Computed values

| crystal | symmetry | system | functional | remark | result | experimental value |
|---|---|---|---|---|---|---|
| In2O3 | P6_3/mmc | at 6 GPa | LC-ωPBE+SOC | without LO-TO splitting | maximum zone-center phonon frequency (no LO-TO splitting) 673 cm⁻¹ | In2O3 (cubic bixbyite, Ia-3) at ambient pressure: highest zone-centre phonon 628 cm⁻¹ (powder, 300 K, Raman scattering) |
| SnB2TiS6 | R-3 | biaxial ε_∥ = +1%, (0001) plane | PET-OMat-S (machine-learned potential) | without LO-TO splitting | maximum zone-center phonon frequency (no LO-TO splitting) 790 cm⁻¹ | - |
| TiCs2TeO6 | Fm-3m | - | DFT (LDA) | - | calculated band gap 0.61 eV | - |
| gamma'-MoC | P6_3/mmc | constrained to the MoN lattice | DFT-PBEsol | - | lowest q = 0 optical phonon frequency ν_opt (minus sign if imaginary) 158.7 cm⁻¹ | - |
| Cd5STe4 | R3m | - | hybrid DFT (HSE06) | - | lowest q = 0 optical phonon frequency ν_opt (minus sign if imaginary) 22.55 cm⁻¹ | - |
| K6B2Sb3As | P1 | - | SevenNet-l3i5 (machine-learned potential) | - | average volume per atom 35.2 Å^3/atom | - |
| Ti2W | I4/mmm | +1.5% biaxial strain in the (001) plane | hybrid DFT (HSE06) | - | calculated band gap 0.00 eV | - |
| PbZrS3Se | Cmc2_1 | - | r2SCAN+D3(BJ) | - | density 5.297 g cm⁻³; average nearest-neighbor distance 2.440 Å; unit cell dimension a 3.731 Å; length of lattice vector b 13.92 Å; unit-cell parameter c 11.43 Å; average distance from Pb to its 3 nearest neighbors 2.709 Å | - |
| BiPb2Sr | P4/mmm | - | OFR2 | - | average Fermi velocity 6.168 10⁵ m/s | - |
| Cd2MgSe3 | Cmc2_1 | biaxial ε_∥ = -2%, (001) plane | MGGAC | - | calculated band gap 2.55 eV | - |
| PbCoIrMn | F-43m | at 12 GPa | PBEsol+DMFT | - | max. long-lived d moment (PM state) 3.731 μB; maximum equal-time d-shell moment 3.858 μB | - |
| MoSiGe | P3_212 | biaxial ε_∥ = -0.75%, (0001) plane | DFT (r2SCAN) | doubtful: the gap is so narrow that the bands may be crossed or inverted | calculated minimum direct band gap 0.605 eV | - |
| Cu3CsSe2 | P-3m1 | - | DFT (r2SCAN) | - | formation energy from the elements -0.53 eV/atom | - |
| YTeBr | Pmmn | biaxial ε_∥ = +1%, (001) plane | PET-MAD-S 1.6+D3(BJ) (machine-learned potential) | - | average volume per atom 35.1 Å^3/atom | - |
| MgKP | P4/nmm | - | MS2 | - | calculated minimum direct band gap 2.397 eV | - |
| InAsO4 | I4_1/amd | - | hybrid DFT (HSE06) | without LO-TO splitting | maximum zone-center phonon frequency (no LO-TO splitting) 914 cm⁻¹ | - |
| GaB3N2As2 | Imm2 | - | rev-vdW-DF2 | - | average volume per atom 15.8 Å^3/atom | - |
| PdLaSi | P-6m2 | +1.2% [1-100] uniaxial strain | DFT-PBEsol | - | density of states within about 0.2 eV of the Fermi energy 0.823 states/eV per atom; average Fermi velocity 3.514 10⁵ m/s; E_strained − E_unstrained 0.819 meV/atom; σ_uniaxial (tensile > 0) 0.897 GPa | - |
| Sn2Sb2Te4Se | Cm | - | DFT (r2SCAN) | - | max. Γ phonon freq. (computed cell) 145.4 cm⁻¹; alloy formation enthalpy from the Cm parent compounds Sn2Sb2Se5 and Sn2Sb2Te5 14.82 meV/atom | - |
| MoTiZr | I4mm | - | DFT (LDA) | - | calculated band gap 0.00 eV | - |
| Zn4MgSeTe4 | Imm2 | -1.2% [001] uniaxial strain | hybrid DFT (HSE06) | - | calculated minimum direct band gap 2.289 eV | - |
| In4P2AsSb | I-42m | - | PET-OMAD-S (machine-learned potential) | - | average volume per atom 28.2 Å^3/atom | - |
| YIn2ScN4 | Pm | - | hybrid DFT (HSE06) | - | ⟨d_NN⟩ (Sc site, 4-fold coordination) 2.105 Å | - |
| Pb2HfGeO8 | Imm2 | - | DD-r2SCANH | - | calculated minimum direct band gap 2.220 eV | - |